Compound; Space group; Functional; ΘD [K]; observed
distorted-rutile niobium dioxide; I4₁/a, #88; r2SCANh; 597; Debye temperature 597 K (from elastic constants, from low-temperature ultrasonic elastic constants)
orthorhombic Ca-Bi compound CaBi₂; Cmcm, #63; HSE06+D3; 188; Debye temperature 157 K (orthorhombic ZrSi2 type, single crystal, calorimetric, low-temperature specific heat in 500 Oe)